V2CoNiSi2 (P-4m2) was studied in PBEsol, where its a-axis lattice constant equals 3.817 Å, its unit-cell parameter c equals 5.401 Å, its calculated density equals 5.818 g/cm³, its ⟨dNN⟩ equals 2.321 Å, its shortest bond length from Co to its first coordination sphere equals 2.311 Å and its distance from cobalt to the furthest atom in its first coordination sphere equals 2.346 Å.
tetragonal Ba₂HgPt₃Sn₄ (P-4m2) was studied in PET-OMat-S (machine-learned potential), where its mean atomic volume equals 26.0 Å3/atom.
Within r2SCAN, Mg2Hg6S5Se3 (P3m1) (+2.4% biaxial strain in the (11-20) plane) is found to have an elastic strain energy of 6.653 meV/atom and a direction-averaged in-plane stress σip (positive for tension) of 1.754 GPa.
trigonal CrF₆Ga (P3) was studied in HSE06, where its calculated band gap equals 4.98 eV.
Within rigid-ion Morse (force field), monoclinic ordered Sr₀.₅Ca₀.₅Mg₂O₃ (C2/m) (+0.5% biaxial strain in the (001) plane) is found to have a mean atomic volume of 12.0 Å3/atom.
orthorhombic ordered Ga₀.₂₅In₀.₇₅P₀.₅Sb₀.₅ (Amm2) was studied in PET-OMAD-S (machine-learned potential), where its K0 equals 53 GPa.
BaNiGe2 (Cmcm) was studied in PBEsol, where its ΔHf equals -0.50 eV atom⁻¹.
Within r2SCAN, tetragonal ordered CaMg₀.₅Cd₁.₅Ag₂ (P-4m2) is found to have a calculated band gap of 0.00 eV.
Ag2GeTe3 (Cmc21) was studied in SevenNet-0 (machine-learned potential), where its mean atomic volume equals 32.3 Å3/atom.
tetragonal MoNb₂Ti (P4/mmm) (+0.5% uniaxial strain along [001]) was studied in PBEsol, where its mean atomic volume equals 16.6 Å3/atom.
Within vdW-DF-C09, monoclinic ordered Sn₀.₅Ge₀.₅S₀.₅Te₀.₅ (Pm) (+3% uniaxial strain along [010], other dimensions held) is found to have a CBM effective mass of 0.25 m0.
Within r2SCAN, cubic NiO₆Sr₂Ta (Fm-3m) is found to have a total magnetic moment per atom of 0.10 Bohr magnetons per atom.
C2H6N10S2 (P-1) was studied in r2SCAN+D3(BJ) (remark: doubtful: two programs disagree under rVV10), where its CBM effective mass equals 2.83 m0.
Within HSE06+D3(BJ), triclinic C₈H₉NSe (P-1) (at 1.5 GPa) is found to have a lowest zone-center optical phonon frequency (negative if imaginary) of 56.37 cm-1.
Within PBEsol, tetragonal InNScY₂ (P4/mmm) (remark: without LO-TO splitting) is found to have a highest optical phonon frequency at Γ of 442 cm-1.
SrCdS2O8 (R-3) was studied in PBEsol, where its K0 equals 62 GPa.
Within r2SCAN, monoclinic Co₃Cu₂Nb₄Ni₃ (Pm) (+1.6% biaxial strain in the (001) plane) is found to have a mean atomic volume of 13.0 Å3/atom.
When Fe (Im-3m) is measured, the saturation moment per atom is 2.18 μB (mean moment per iron atom). Within PBEsol, cubic iron (Fe) (Fm-3m) (remark: doubtful) is found to have a total magnetic moment per atom of 0.42 Bohr magnetons per atom.
Within r2SCAN-L, trigonal Co₂IrZr₃ (P-3m1) is found to have a N(E) within ~0.4 eV of EF of 0.656 states/eV per atom, a spin polarization P close to the Fermi level of 32.49 % and a maximum atom-resolved spin moment of 1.411 μB.
monoclinic Hf₃Ni₄Zn₂ (C2/m) was studied in MACE-MPA-0 (machine-learned potential) (remark: without LO-TO splitting), where its highest optical phonon frequency at Γ equals 195 cm-1.
When CsSnCl3 (Pm-3m) is measured, the volume is 33.35 Å³/atom (diffraction). cubic perovskite cesium tin chloride was studied in PBEsol, where its mean atomic volume equals 33.3 Å3/atom.
When Bi2Se3 (trigonal, R-3m) is measured, the electron mass is 0.15 m_e (density-of-states). Within r2SCAN, rhombohedral bismuth selenide (Bi₂Se₃) (R-3) (remark: doubtful) is found to have a CBM effective mass of 0.35 m0.
monoclinic Ba₂O₆PbW (C2/m) was studied in r2SCAN, where its ΔHf equals -2.58 eV atom⁻¹.
Within LAK, monoclinic BaFSbTe₂ (C2/m) (remark: doubtful: it includes the strain energy of another functional's geometry) is found to have a ΔHf of -1.71 eV atom⁻¹.